First-principles data

crystal, space group, case, method, result, experiment
Al2Co3NiPtTi3, #8, -, DFT-PBEsol, ΔHf -0.61 eV per atom, -
(010) LiO3Ta surface, #63, 11.3 Å film, DFT (LDA), computed band gap 0.00 eV, "bulk LiO3Ta (R3c): band gap = 4.8 eV (powder, UV-vis diffuse reflectance)"
Zr4AuGa, P4/mcc, "neutral Zr-on-Au antisite, 24-atom cell", OFR2, density of electronic states g(E) within roughly 0.4 eV on either side of the Fermi level 1.161 states/eV per atom, -
(100) MoTa7 surface, #139, 11.5 Å film, DFT-r2SCAN, surface energy σ 2.62 J/m^2, -